First-principles data

When CdBi2S4 (R-3m) (-0.75% uniaxial strain along [1-100]) is calculated with HSE06+D3, the calculated minimum direct band gap is 1.684 eV, the E_strain is 0.380 meV per atom and the tension-positive uniaxial stress is -0.601 GPa.

We ran WC on CsK2TlCl4 (P2/m) (+1.5% biaxial strain in the (010) plane) and found that its calculated minimum direct band gap is 4.122 eV.

We ran B1WC on C6H8Al2O4 (P-1) (+2% uniaxial strain along [001], other dimensions held) and found that its calculated minimum direct band gap is 4.506 eV.

When C6H3I2NSe3 (P-1) is calculated with TASK, the calculated minimum direct band gap is 0.580 eV.

When benzene (C6H6) (Pbca) is calculated with HSE06+D3(BJ), the calculated minimum direct band gap is 5.562 eV and the hole conductivity effective mass (directional harmonic mean) is 2.379 m_0. Experimentally, it has a band gap of 7.6 eV (lower end of the quoted range of measured gaps).

We ran sX-LDA on hafnium molybdate (HfMo2O8) (P-3m1) and found that its calculated minimum direct band gap is 4.664 eV.

We ran sX-LDA on CF5NS2 (P-1) (at 1.5 GPa) and found that its calculated minimum direct band gap is 4.353 eV.

When CaPbSeS (P4mm) is calculated with DFT-HSE06, the calculated minimum direct band gap is 0.975 eV and the hole conductivity effective mass (directional harmonic mean) is 0.123 m_0.

We ran DFT-r2SCAN on PtS (P42/mmc) (-0.75% biaxial strain in the (001) plane) and found that its calculated minimum direct band gap is 0.675 eV. In the lab, unstrained PtS (P42/mmc) shows an optical gap of 0.8 eV (298 K).

When C2H6Cl5TaS (Cmc21) is calculated with r2SCAN+rVV10, the calculated minimum direct band gap is 2.752 eV.

When scheelite scandium vanadate (-2.4% uniaxial strain along [110], other dimensions held) is calculated with DFT-HSE06, the calculated minimum direct band gap is 4.010 eV, the E_strain is 5.738 meV per atom and the tension-positive uniaxial stress is -6.937 GPa. As measured, unstrained ScVO4 (I41/amd) has an optical gap of 3.49 eV (77 K, lowest band of the luminescence excitation spectrum).

We ran DFT-HSE06 on o-hafnium oxide (Pca2_1) and found that its calculated minimum direct band gap is 6.351 eV. When HfO2 (monoclinic, P21/c) is measured, the smallest direct gap is 5.61 eV (powder, 300 K, diffuse reflectance).

When CuIn4ScO8 (F-43m) (on the lattice of CuIn4AlO8) is calculated with DFT-HSE06 (remark: doubtful), the calculated minimum direct band gap is 0.680 eV.

We ran DD-PBE0 on scandium(III) sulfide (Sc2S3) (Fddd) and found that its calculated minimum direct band gap is 1.995 eV. In the lab, Sc2S3 (Fddd) shows a band gap of 2.8 eV.

We ran GW (G₀W₀@r2SCAN) on Cd4Zn2S3Te3 (Cm) (+0.5% biaxial strain in the (001) plane) and found that its calculated minimum direct band gap is 1.157 eV.

When BaSr2AlO4F (I4/mcm) (-2.4% biaxial strain in the (110) plane) is calculated with DD-PBE0, the calculated minimum direct band gap is 7.438 eV.

We ran PBEsol0 on Ba4Cu4TeSSe4 (P-1) and found that its calculated minimum direct band gap is 2.384 eV.

When ZrI2 (R3m) is calculated with MN12-SX, the calculated minimum direct band gap is 1.565 eV. In experiments on ZrI2 (α (β-MoTe2 type), P21/m), the band gap is 0.1 eV (approximate, electrical).

When C4F6 (R-3m) (at 3 GPa) is calculated with DFT-r2SCAN, the calculated minimum direct band gap is 6.434 eV.

We ran DFT-r2SCAN on InGa4P4Sb (R3m) and found that its calculated minimum direct band gap is 0.185 eV.

When C2F3N (Cmc2_1) (at 3 GPa) is calculated with r2SCAN+D3(BJ), the calculated minimum direct band gap is 7.432 eV.

When Ti3Zr2SSe9 (P3m1) (on the lattice of Hf3Zr2SSe9) is calculated with HSE06+D3(BJ), the calculated minimum direct band gap is 0.788 eV.

We ran optB88-vdW on C12H12N2Te2 (P-1) (+1.5% uniaxial strain along [001]) and found that its calculated minimum direct band gap is 1.302 eV.

When germanium carbide (GeC) (R3m) (on the lattice of SiC) is calculated with TASK, the calculated minimum direct band gap is 4.290 eV.